Simulation summary

PBE+U gives Ag6Cr2GeF18 (space group P321) a net spin moment of 0.15 μB/atom. GGA-PBE predicts that Sr3Ru2SnO9 (space group P4/mmm) has a net spin moment of 0.27 μB/atom. GGA-PBEsol gives fcc CoH a net spin moment of 0.60 μB/atom. PBE+SOC gives the manganese nickel selenide MnNiSe₂ (space group No. 166) (remark: doubtful) a net spin moment of 0.77 μB/atom. GGA-PBE gives MnRu₆Al intermetallic (space group No. 123) a net spin moment of 0.09 μB/atom. RPBE predicts that the platinum palladium cobalt silicide PtPd₄CoSi₃ (space group No. 6) has a net spin moment of 0.13 μB/atom. In experiments on CrAs (zincblende, F-43m), the saturation moment per atom is 1.5 μB (film, 300 K, epitaxial on GaAs(001), field in plane, SQUID magnetometry). GGA-PBE predicts that NiAs-type CrAs (space group No. 194) has a net spin moment of 1.15 μB/atom. GGA-PBE predicts that Co2PtAl (space group Pmmm) (-1.6% biaxial strain in the (100) plane) has a net spin moment of 0.63 μB/atom. GGA-PBEsol gives the manganese vanadium phosphide MnVP₂ (space group No. 164) (fixed MnVAs₂ cell) a net spin moment of 0.75 μB/atom. RPBE gives a sheet of MnBi2Se4 a net spin moment of 0.71 μB/atom. As measured, MnCoGa2 (Fm-3m) has a saturation moment per atom of 0.335 μB (5 K, magnetometry). DFT-LDA gives MnCoGa₂ intermetallic (space group No. 225) a net spin moment of 0.33 μB/atom. AM05+U gives the manganese selenide MnSe (space group No. 166) ((0001) in-plane biaxial strain of +1.5%) a net spin moment of 0.00 μB/atom.